Q: What does HSE give for SrC2 (space group R-3m, rhombohedral)?
A: The computed minimum direct band gap is 3.58 eV.

Q: What does r²SCAN give for Ta3Ni4Sn4 (1 1 2) (space group I-42m, tetragonal) (without spin polarization)?
A: The γ_surf is 1.8 J/m2.

Task: estimate the r²SCAN result for ZnAl2SiO6 (space group Cmce, orthorhombic).
Answer: atomic volume 9 Å³ per atom

Task: estimate the r2SCAN+rVV10 result for Bi2IrTe5 (space group P21/m, monoclinic).
Answer: density ρ 7.91 g cm⁻³, formation energy ΔEcp relative to the most competing phases 98 meV atom⁻¹, E_coh 3.35 eV atom⁻¹ and Fermi-level density of states 0.23 per eV per atom

Q: What does r2SCAN+U give for Lu2MnVO6 (space group P21/c, monoclinic)?
A: The density ρ is 8.23 g cm⁻³ and the formation energy ΔEcp relative to the most competing phases is 29 meV atom⁻¹.

Q: What does r2SCANh give for α-BeH2?
A: The atomic volume is 8 Å³ per atom.
Measurements on it find a volume of 8.09 Å³/atom (diffraction).

Task: estimate the r²SCAN result for CrHf3N5 (space group Cm, monoclinic).
Answer: atomic volume 11 Å³ per atom

Q: What does r²SCAN give for ScAgPb (space group P63/mmc, hexagonal) (remark: the magnetic order is undecided)?
A: The magnetic moment per atom is 0.0 μB per atom.

Task: estimate the r²SCAN result for Zr4TaN4 (space group I4/m, tetragonal).
Answer: bulk modulus 244 GPa

Q: What does r²SCAN give for Ga7B3 (space group Im-3, cubic)?
A: The E_f is 0.2 eV atom⁻¹.

Q: What does r2SCAN+rVV10 give for VWN3 (space group Pca21, orthorhombic)?
A: The density ρ is 9.62 g cm⁻³, the formation energy ΔEcp relative to the most competing phases is 88 meV atom⁻¹ and the E_coh is 6.35 eV atom⁻¹.

Task: estimate the the learned potential PET-MAD, at its own relaxed structure and not DFT's result for Y2MoO6 (space group P21/c, monoclinic).
Answer: equilibrium volume predicted by a machine-learned interatomic potential 12.75 Å³ per atom, MLIP formation energy (MLIP-relaxed structures) -3.190 eV atom⁻¹ and MLIP energy above competing phases (MLIP-relaxed structures) 31 meV atom⁻¹
As measured, Y2MoO6 (C2/c) has a volume of 12.70 Å³/atom (diffraction).